Computed values

formula & symmetry & measured & functional & atomic volume [Å³/atom] \\
\hline
AgHg$_{2}$Br$_{6}$ & C2/c & - & r2SCAN+rVV10 & 30.2 \\
Cs2RbK2ReO6 & C2/m & - & DFT (r2SCAN) & 18.9 \\
Ca$_{3}$Ag$_{3}$Zn$_{8}$ & Immm & - & DFT (r2SCAN) & 18.9 \\
Hg2TlF & Pmmn & - & r2SCAN+rVV10 & 24.8 \\
Zr$_{3}$SnN & Cmcm & - & DFT (r2SCAN) & 18.4 \\
La2MnScSe6 & P21/c & - & r2SCAN+rVV10 & 24.7 \\
Rh$_{2}$Pt$_{3}$Cu & P4/mmm & - & DFT (r2SCAN) & 14.2 \\
Na$_{6}$Sn$_{2}$S$_{7}$ & C2/c & volume 24.72 Å³/atom (diffraction) & DFT (r2SCAN) & 24.7 \\
SrLaFeVO$_{6}$ & P1 & - & r2SCAN+U & 11.9 \\
Zr$_{2}$IrSi & Amm2 & - & DFT (r2SCAN) & 18.5 \\
AgZn$_{3}$Ga$_{4}$ & C2/m & - & DFT (r2SCAN) & 16.7 \\
ZnInVF$_{6}$ & C2 & - & r2SCAN+U & 16.2 \\
Sr$_{4}$PBr$_{5}$ & C2/m & - & r2SCAN+rVV10 & 34.8 \\
NaNiPuSe$_{3}$ & Cmcm & - & DFT (r2SCAN) & 24.3 \\
Pu3Br7Cl & P3m1 & - & r2SCAN+rVV10 & 35.6 \\
RaSrCu$_{3}$AmO$_{7}$ & Pmm2 & - & r2SCAN+U & 13.4 \\
GaNpCl$_{4}$ & R-3m & - & r2SCAN+rVV10 & 27.3 \\
HfRuPtZn & F-43m & - & DFT (r2SCAN) & 15.5 \\
Cu$_{6}$MgOF$_{11}$ & P1 & - & DFT (r2SCAN) & 12.2 \\
Ti4PdIn & P4/mmm & - & DFT (r2SCAN) & 17.2 \\
C13H13ClFNO6 & P21 & - & r2SCAN+rVV10 & 9.8 \\
CaMgAuGa & Amm2 & - & DFT (r2SCAN) & 21.5 \\
Rb3CeDy2S6 & C2/m & - & r2SCAN+rVV10 & 27.8 \\
AgNb14O36 & Immm & - & DFT (r2SCAN) & 14.1 \\